Crystal, Symmetry, Case, experiment, Method, Remark, Result
trigonal Se, P3121, "biaxial ε∥ = -1%, (10-10) plane", unstrained Se (P3221): highest zone-centre phonon = 237 cm⁻¹ (Raman-active A1 mode), rev-vdW-DF2, without LO-TO splitting, top optical phonon 200 cm⁻¹
β-HgS, F-43m, -0.5% uniaxial strain along [001], -, SCAN, -, "energy relative to the unstrained cell 0.051 meV/atom; uniaxial stress, positive in tension -0.094 GPa"
RuYNaH6, F-43m, "biaxial ε∥ = -1.6%, (111) plane", -, PET-OMAD-S (machine-learned potential), -, volume 9.1 Å³ per atom
Sc2GeS4, C2/m, -, -, r2SCAN, -, hole mass (harmonic mean over directions) 0.812 m_e
SnMnNa2Cl6, R3, -, -, r2SCAN, -, energy of formation -1.65 eV per atom
CdPtSn2O6, Cmmm, -1.5% uniaxial strain along [001], -, r2SCAN, -, "density of states within about 0.2 eV of the Fermi level 0.061 states/eV per atom; energy relative to the unstrained cell 2.157 meV/atom; uniaxial stress, positive in tension -3.684 GPa"
ordered CdSn0.5Si0.5N2, I-4, -, -, RPA@r2SCAN, doubtful: it includes the strain energy of another functional's geometry, energy of formation -0.24 eV per atom
Na2H2S, C2/c, -, -, r2SCAN, -, energy of formation -0.73 eV per atom
Pt3Nb, P4/mmm, lattice fixed to that of MoPt3, -, PBEsol+DMFT, -, largest lasting moment of a d shell in the paramagnet 0.096 μB; largest instantaneous moment of a d shell 1.707 μB; mass enhancement of the quasiparticles 1.033
NiB, Pnma, -, NiB (Cmcm): volume = 8.02 Å³/atom (diffraction), SevenNet-0 (machine-learned potential), -, volume 8.1 Å³ per atom
AgLi2AsS4, I-42m, -, -, HSE06, -, calculated smallest direct gap 3.004 eV
AlPSSe3, P1, -, -, DSH, -, calculated band gap 2.94 eV
In4PN2Sb, P-4m2, -, -, HSE06, -, energy of formation 0.17 eV per atom
CSi3, R-3m, -, -, MACE-MPA-0 (machine-learned potential), -, lowest optical phonon at the zone centre (negative if imaginary) 97.19 cm⁻¹
LuAcNa2Te4, P2/m, -, -, PBEsol, without LO-TO splitting, top optical phonon 160 cm⁻¹
Cu8SnSi, P4/m, -, -, optB86b-vdW, -, energy of formation -0.01 eV per atom